Calculated properties

At the HSE06@PBE level, a (110) thin film of aluminium antimonide (roughly 9 angstroms thick) shows an electron affinity of 3.90 eV.

At the DFT-PBEsol level, the (11-20) surface of AgGaO2 (P3m1) (4.7 Å film) shows a surface energy of 0.30 J/m2.

At the MACE-MPA-0 (machine-learned potential) level, MgCd<sub>2</sub>Zn<sub>3</sub>O<sub>6</sub> (Pm, #6) shows a highest zone-centre vibration of the computed cell of 523.1 cm⁻¹.

At the PET-OMAD-S (machine-learned potential) level, Ge substituting for Al in InAlSb2 (R3m) (1 in 7) shows a substitution energy of 0.69 eV.

At the DFT-PBE level, the (100) surface of HfTiO4 (C2) (7.3 Å film) shows an ionization potential of 7.65 eV.

According to DFT (r2SCAN), Ga3ScAl2N6 (P31m) has a theoretical widest gap near the Fermi level of 3.069 eV and a theoretical gap between filled and empty levels of 3.069 eV.

According to DFT-PBEsol, Pd<sub>2</sub>As<sub>3</sub>P (P1, #1) has a theoretical band gap of 0.22 eV.

According to DFT-PBE, Li<sub>2</sub>TaNbO<sub>6</sub> (R3, #146) has an energy of mixing from LiNbO3 and LiTaO3 in the R-3 structure of 0.814 meV/atom.

According to DFT-PBEsol, Ta<sub>2</sub>NbVO<sub>8</sub> (C222, #21) has a density of states within about 0.4 eV of the Fermi level of 0.448 states/eV per atom, a spin polarisation near the Fermi level of 57.77 % and a largest spin moment on one atom of 2.274 μB.

At the DFT (LDA) level, C<sub>N</sub><sup>×</sup> in Ti<sub>2</sub>CN (R-3m, #166) (+1.5% biaxial strain in the (0001) plane (cubic {111}), 28-atom supercell, referenced to the pure elements) shows a formation energy of 2.46 eV.

According to SevenNet-0 (machine-learned potential), eta2-AlCu (C2/m) has a volume of 14.0 Å³/atom. Experimentally, AlCu (C2/m) has a volume of 14.03 Å³/atom (diffraction).

At the DFT-PBEsol level, a neutral Se vacancy in TeSe (P3221) (24-atom cell, Se-rich) (remark: doubtful: it includes the strain energy of another functional's geometry) shows a formation energy of 0.83 eV.

According to DFT (r2SCAN), Al<sub>Ir</sub> in TiIrO<sub>4</sub> (Cmmm, #65) (site fraction 1/4) has a lattice constant a of 6.409 Å, a lattice constant b of 6.424 Å, a lattice constant c of 3.018 Å, a mean distance from the doped site to its 6 nearest neighbours of 1.914 Å and a change in volume per atom of -2.277 %.

According to r2SCAN+rVV10, Ba<sub>4</sub>CdSnAs<sub>4</sub> (Cm, #8) (remark: doubtful: it includes the strain energy of another functional's geometry) has a formation energy of -1.05 eV/atom.

According to rev-vdW-DF2, a two-dimensional (2D) nanosheet of WMoTe<sub>4</sub> (C2/m, #12) (2-layer-thick film) has a mean distance to the nearest neighbour of 2.731 Å, a height between the outermost atoms of 10.67 Å and a mean spacing of the layers of 7.035 Å.

At the PBE0 level, Cd<sub>In</sub> in InGaAlP<sub>3</sub> (P3m1, #156) (site fraction 1/4) shows a theoretical gap between filled and empty levels of 0.000 eV.

At the rev-vdW-DF2 level, V<sub>2</sub>NbC<sub>3</sub> (P-3m1, #164) shows a density of states within about 0.4 eV of the Fermi level of 0.525 states/eV per atom.

According to DFT-PBE, CoNiGeSi (P2<sub>1</sub>/m, #11) has a shortest distance between two atoms of 2.254 Å.

According to SevenNet-0 (machine-learned potential), Zn<sub>2</sub>CdS<sub>3</sub> (Cmc2<sub>1</sub>, #36) has an energy of mixing from CdS and ZnS in the P63mc structure of 6.238 meV/atom.

At the DFT (r2SCAN) level, Zn4S2SeTe (Pm) shows an electron effective mass of 0.18 m_e.

According to DFT-PBEsol, Al<sub>5</sub>AsSbP<sub>3</sub> (Pm, #6) has a mean distance from Sb to its 4 nearest neighbours of 2.589 Å and a mean distance from P to its 4 nearest neighbours of 2.400 Å.

According to DFT-PBEsol, In<sub>As</sub><sup>×</sup> in In<sub>2</sub>Ga<sub>2</sub>P<sub>3</sub>As (Pmm2, #25) (pure-element reservoirs, 32-atom supercell) has a formation energy of 2.13 eV.

According to DFT (LDA), a two-dimensional (2D) nanosheet of Ga4TeSeS2 (Cm) (thickness of 2 layers) (remark: doubtful) has an electron affinity of 4.88 eV.

At the PET-OMat-S (machine-learned potential) level, CoAl3 (R-3m) shows a formation energy of -0.17 eV/atom. Experiment gives CoAl3 (phase not stated) a formation enthalpy of -36.4 kcal/mol, or -0.395 eV/atom (298 K).

At the DFT-PBEsol level, Sb<sub>i</sub><sup>×</sup> in In<sub>3</sub>GaSb<sub>4</sub> (P-43m, #215) (cell size N<sub>atoms</sub> = 32) shows a theoretical gap between filled and empty levels of 0.000 eV.

At the DFT-PBE level, Li<sub>2</sub>Sb<sub>2</sub>SeS<sub>3</sub> (Pm, #6) shows a volume of 22.8 Å³/atom.

According to MACE-MPA-0 (machine-learned potential), hexagonal iron monotelluride (P6<sub>3</sub>/mmc, #194) has a formation energy of 0.04 eV/atom.

At the PBE+U level, Li<sub>Cu</sub> in 3R-copper(I) aluminate (site fraction 1/7) shows a theoretical widest gap near the Fermi level of 2.329 eV and a theoretical gap between filled and empty levels of 2.329 eV.

According to PBE+D3(BJ), antiperovskite Sr<sub>3</sub>PbO (Pm-3m, #221) (remark: doubtful) has a longitudinal speed of sound in a polycrystal of 4.057 km/s, a transverse speed of sound in a polycrystal of 2.531 km/s and an elastic Debye temperature of 276.1 K.

According to DFT-PBE, a two-dimensional (2D) nanosheet of WMoSe<sub>4</sub> (Pmmn, #59) (layer number N = 1) has an electron affinity of 3.65 eV.

According to r2SCAN+D3(BJ), a two-dimensional (2D) nanosheet of W<sub>2</sub>MoS<sub>5</sub>Se (Cm, #8) (layer number N = 1) has a cleavage energy of 0.45 J/m2.

According to r2SCAN+D4, Al<sub>2</sub>NP (R-3m, #166) has a density of states within about 0.4 eV of the Fermi level of 0.173 states/eV per atom.